Simulation summary

Calculations on YLaB6C6 in R3m with GGA-PBEsol yield a formation enthalpy of -0.08 eV per atom. With rev-vdW-DF2, we obtain for Bi at the Te position (next to 3 Sb) in GeSb2Se2Te2 in R3m (1 of 8 replaced) a unit-cell edge length a of 4.152 angstrom, a lattice parameter c of 39.91 angstrom, an avg. dopant–NN distance (3 neighbors) of 3.010 angstrom and a change in average atomic volume of -0.547 %. With HSE, we obtain for a sheet of Sb2Se2Te in R3m (1 layer) (remark: doubtful) an ionization energy of 5.18 eV. With GGA-PBE, we obtain for a two-dimensional crystal of GeSb2Te4 a unit-cell edge length a of 4.266 angstrom and a thickness t measured between outermost atomic centres of 11.15 angstrom. Calculations on LaSO in Cmce with LDA yield a computed largest spacing between adjacent energy levels near the Fermi level of 1.325 eV and a computed HOMO-LUMO energy gap ΔEHL of 1.325 eV. In the lab, LaSO (Cmce) shows a band gap of 2.56 eV (powder, diffuse reflectance). With GGA-PBEsol, we obtain for the (10-10) BaNaP surface in P-62m (thickness t = 6.8 Å) an average nearest-neighbor distance of 2.968 angstrom, an extent of the slab's atomic coordinates along the surface normal of 5.633 angstrom and a smallest interatomic separation of 2.890 angstrom. With PET-OMAD-S+D3(BJ) (machine-learned potential), we obtain for ScGaS3 in P3m1 a formation enthalpy of -1.42 eV per atom. Calculations on ScTaFeCo in P4mm with GGA-PBE yield a unit-cell edge length a of 3.076 angstrom and a lattice parameter c of 6.304 angstrom. With GGA-PBE, we obtain for Li at the Cu position in Cu2Mg in Fd-3m (1 of 16 replaced) a substitutional energy of 0.20 eV. Calculations on Hf2Sn2S3Se5 in Pm with HSE yield a computed HOMO-LUMO energy gap ΔEHL of 0.046 eV. Calculations on Ga6PN5 in Cm with HSE06@PBE yield a computed energy band gap of 1.31 eV. Calculations on the (110) NiCoFe2 surface in Pmmm (thickness t = 6.2 Å) with GGA-PBE yield a specific surface energy of 2.09 J/m².